FeNbS4 [P-6m2] (ferromagnetic (0001) sheets with alternating magnetization) was studied in PBE+D3(BJ), where its DOS near EF (about ±0.4 eV) equals 0.602 states/eV per atom, its largest atomic spin magnetic moment equals 1.560 Bohr magnetons and its ΔE relative to the FM-initialized calculation equals 7.00 meV per Fe atom.
Within r²SCAN, a 2D form of gallium telluride is found to have an electron effective mass m* of 0.27 m_0.
Within PET-MAD-S 1.6 (machine-learned potential), Li2Ga [P63/mmc] is found to have a volume per atom of 15.8 Å³ per atom. When Li2Ga (Cmcm) is measured, the volume is 15.83 Å³/atom (diffraction).
Within GGA-PBEsol, cubic indium germanate (under biaxial strain of +3.6% in the (001) plane) is found to have a volume per atom of 11.1 Å³ per atom. Measurements on unstrained In2Ge2O7 (C2/m) find a volume of 12.73 Å³/atom (300 K, diffraction).